First-principles data

- ZrMo2O8 in C2/m, no. 12: rVV10 atomic volume 15.2 Å³/atom [lab value: ZrMo2O8 (C2/c): volume 13.00 Å³/atom (diffraction)]
- Ba6ZrTe3Se5 in Fmm2: r²SCAN atomic volume 39.7 Å³/atom
- Pt7Ni2 in P-31m, no. 162, under 7.5 GPa: HSEsol atomic volume 13.9 Å³/atom
- Li2NaNbSe4 in I-42m: SevenNet-0 (machine-learned potential) atomic volume 24.5 Å³/atom
- Sc4As3S in Cmmm, no. 65: PET-MAD-S 1.6 (machine-learned potential) atomic volume 19.9 Å³/atom
- chalcopyrite BeSiN2 in I-42d: r²SCAN atomic volume 8.3 Å³/atom [lab value: BeSiN2 (Pna21): volume 8.36 Å³/atom (diffraction)]
- InSnSb in P63mc, no. 186, ε_[0001] = +2.4%, uniaxial: r²SCAN atomic volume 30.3 Å³/atom
- MgCd2Zn2O5 in R3m, no. 160, (10-10) in-plane biaxial strain of +1%: HISS atomic volume 13.4 Å³/atom